Ba3IrC3N3 (P63/m): calculated and measured properties

Lattice constant a. Calculations give 9.264 Å with DFT-r2SCAN. Experiment gives 9.228 Å (293 K, neutron powder diffraction).

Lattice constant c. Calculations give 5.793 Å with DFT-r2SCAN. In the lab it is 5.788 Å (293 K, neutron powder diffraction).